First-principles data

When Ni2Fe3 (space group Immm, No. 71) is calculated with HSE06 (remark: doubtful: it relaxed to a cell whose proportions differ from the given one's by over 8%; without LO-TO splitting), the highest zone-center phonon frequency is 264 cm⁻¹.
Experimentally, BaO (Fm-3m) has a highest zone-centre phonon of 146 cm⁻¹ (infrared TO mode). When NiAs-type BaO is calculated with PBEsol (remark: without LO-TO splitting), the highest zone-center phonon frequency is 427 cm⁻¹.
When Co2NiSn2 (space group R3m, No. 160) is calculated with r2SCAN (remark: without LO-TO splitting), the highest zone-center phonon frequency is 237 cm⁻¹.
We ran PET-MAD-S 1.6 (machine-learned potential) on Ti3MoSi2 (space group P4/mmm) (remark: without LO-TO splitting) and found that its highest zone-center phonon frequency is 330 cm⁻¹.
When L12 PtPd3 (under biaxial strain of -1% in the (001) plane) is calculated with r2SCAN (remark: without LO-TO splitting), the highest zone-center phonon frequency is 220 cm⁻¹.
We ran r2SCAN on InGaZnO4 (space group R3m, No. 160) (uniaxial [0001] strain of +2%) (remark: without LO-TO splitting) and found that its highest zone-center phonon frequency is 629 cm⁻¹.
We ran MACE-MPA-0 (machine-learned potential) on Ru3Pt2Ni (space group P4/mmm, No. 123) (remark: without LO-TO splitting) and found that its highest zone-center phonon frequency is 206 cm⁻¹.
When Pt2Si (space group P-62m) is calculated with SG4 (remark: without LO-TO splitting), the highest zone-center phonon frequency is 392 cm⁻¹.
We ran r2SCAN on Sr2Au2SSeF2 (space group P4mm, No. 99) (remark: without LO-TO splitting) and found that its highest zone-center phonon frequency is 299 cm⁻¹.
When SrMgAg5 (space group I-4m2) is calculated with PET-MAD-S 1.6 (machine-learned potential) (remark: without LO-TO splitting), the highest zone-center phonon frequency is 258 cm⁻¹.
We ran PBEsol on CdZn3S3Te (space group P3m1, No. 156) (uniaxial [1-100] strain of -0.75%) (remark: without LO-TO splitting) and found that its highest zone-center phonon frequency is 332 cm⁻¹.
We ran PBEsol on Pt2CuGe (space group Cmmm, No. 65) (remark: without LO-TO splitting) and found that its highest zone-center phonon frequency is 218 cm⁻¹.
When ZrNbZn (space group I4mm, No. 107) is calculated with r2SCAN (remark: without LO-TO splitting), the highest zone-center phonon frequency is 202 cm⁻¹.
When Cs2HgClBr3 (space group Immm, No. 71) is calculated with PBEsol (remark: without LO-TO splitting), the highest zone-center phonon frequency is 186 cm⁻¹.
When ZrReSe3Te (space group P3m1, No. 156) (pressurized to 4 GPa) is calculated with r2SCAN+rVV10 (remark: without LO-TO splitting), the highest zone-center phonon frequency is 285 cm⁻¹.
We ran HSE06 on Ba2TiOS3 (space group Immm, No. 71) (remark: without LO-TO splitting) and found that its highest zone-center phonon frequency is 358 cm⁻¹.